## Ga3P2N (Cc), +2% uniaxial strain along [100]
DFT-PBEsol results
harmonic mean of the directional hole effective masses: 0.241 mₑ
strain energy: 3.369 meV per atom
σ (uniaxial, tension positive): 3.285 GPa

## Al4As3Sb (R3m), at 8 GPa
DFT (r2SCAN) results
atomic volume: 22 A^3/atom

## roquesite (CuInS2), -1% biaxial strain parallel to (100)
DFT-PBE results
strain energy: 1.042 meV per atom
avg. in-plane stress (+ = tension): -0.717 GPa

## CoAl2 (P-3m1)
DFT (LDA) results
magnetic moment per atom: 0.0 μB per atom

## alpha-Ge3N4
DFT-PBEsol results
calculated energy gap: 2.2 eV

## B4N3As (Imm2)
PBE+D3(BJ) results
ρ_calc: 3.063 g cm⁻³
mean NN distance: 1.530 Å
lattice parameter along the a axis: 2.708 Å
unit-cell edge length b: 13.26 Å
cell parameter along the c axis: 4.839 Å
mean bond length between the As site and its 3 nearest neighbours: 1.778 Å

## Cs3LuBr6 (No. 225), external pressure of 1.5 GPa
PBE0@PBE results
calculated min. direct gap: 6.153 eV

## Mn2Ir3Cu3 (No. 115), external pressure of 15 GPa
DFT-PBEsol results
lattice parameter along the a axis: 3.633 Å
cell parameter along the c axis: 7.273 Å
ρ_calc: 15.18 g cm⁻³
mean NN distance: 2.537 Å
mean bond length between the Mn site and its 12 nearest neighbours: 2.570 Å

## Fe2RhNi (P4/mmm), -0.75% uniaxial strain along [001]
DFT-PBE results
calculated energy gap: 0.0 eV

## Ru5GeSi2 (No. 10)
DFT-PBEsol results
remark: doubtful: it includes the strain energy of another functional's geometry
formation energy per atom: -0.3 eV/atom

## Cd3SbAs (Cmme), at 1.5 GPa
PET-MAD-S 1.6 (machine-learned potential) results
atomic volume: 27 A^3/atom

## Cd2WMoO8 (No. 3), -1.2% [001] uniaxial strain
hybrid DFT (HSE06) results
calculated min. direct gap: 3.989 eV

## CsCl-type CsI
LAK results
remark: without LO-TO splitting
maximum zone-center phonon frequency (no LO-TO splitting): 61 cm^-1
experiment: highest zone-centre phonon 63.7 cm⁻¹ (give or take 1.7)

## SnGeSe2 (No. 6), +3.6% [001]/[010] shear strain
DFT-PBEsol results
strain energy: 1.270 meV per atom
shear stress component: 0.451 GPa

## Hf4ZrS2Se8 (No. 156)
r2SCAN+D3(BJ) results
atomic volume: 25 A^3/atom

## Ni3Ag3Sn2 (R3m), at 20 GPa
DFT-PBEsol results
atomic volume: 14 A^3/atom

## ceria (CeO2) (Fm-3m)
B3LYP+D3(BJ)-ATM results
calculated min. direct gap: 4.084 eV
experiment: smallest direct gap 3.27 eV (cubic fluorite, powder, UV-vis absorption)

## β-quartz SiO2, +3% biaxial strain parallel to (0001)
rigid-ion Morse (force field) results
remark: without LO-TO splitting
maximum zone-center phonon frequency (no LO-TO splitting): 1040 cm^-1
experiment: unstrained SiO2 (P42/mnm): highest zone-centre phonon 966.2 cm⁻¹ (Raman)

## MgCdHfGeO6 (No. 146)
SevenNet-0 (machine-learned potential) results
C44: 78.41 GPa
Poisson's ratio νH in the Hill approximation: 0.298
longitudinal wave velocity of the polycrystalline aggregate: 6.244 km/s
transverse elastic wave velocity in the polycrystal: 3.349 km/s
Debye temperature derived from elastic moduli: 494.9 K

## Cu2FeSSe2 (No. 156), -1% [11-20] uniaxial strain
DFT-PBEsol results
mean transverse normal strain: 0.384 %

## Rb2NaYF6 (No. 225), constrained to the Cs2NaYF6 lattice
revPBE results
effective mass of electrons: 0.55 mₑ

## CrTi2VC4 (No. 12), -1.6% biaxial strain parallel to (100)
DFT-PBEsol results
atomic volume: 9 A^3/atom

## monoclinic La2MnNiO6
PBE+U results
magnetic moment per atom: 0.5 μB per atom
experiment: saturation moment per atom 0.439 μB (polycrystal, 5 K, magnetization up to 5 T)

## Na3As-type Na3Sb, external pressure of 4 GPa
DFT (r2SCAN) results
change in cell volume: -12.96 %

## TiNbSiGe (No. 47), +3% [001] uniaxial strain
DFT-PBEsol results
atomic volume: 16 A^3/atom

## Sr2BiTaO6 (P21/c)
MACE-MPA-0 (machine-learned potential) results
formation energy per atom: -2.6 eV/atom

## HfCoNiSi2 (No. 119), -1.5% biaxial strain parallel to (100)
DFT-PBE results
magnetic moment per atom: 0.2 μB per atom

## TiSiC2 (No. 186)
GLLB-SC results
harmonic mean of the directional hole effective masses: 0.922 mₑ

## Bi2RuFeO6 (No. 146), +2% biaxial strain parallel to (0001)
DFT-PBE results
magnetic moment per atom: 0.4 μB per atom

## Au2SO4 (No. 70)
PBE+D3(BJ) results
ρ_calc: 7.066 g cm⁻³
lattice parameter along the a axis: 4.992 Å

## HfTi7Si8 (No. 47), +1.6% [010] uniaxial strain
DFT-PBEsol results
density of states N(E) averaged over approximately EF ± 0.4 eV: 0.575 states/eV per atom
strain energy: 1.708 meV per atom
σ (uniaxial, tension positive): 2.701 GPa

## ZnSn2O3, ultrathin sheet
r2SCAN+rVV10 results
effective mass of electrons: 0.57 mₑ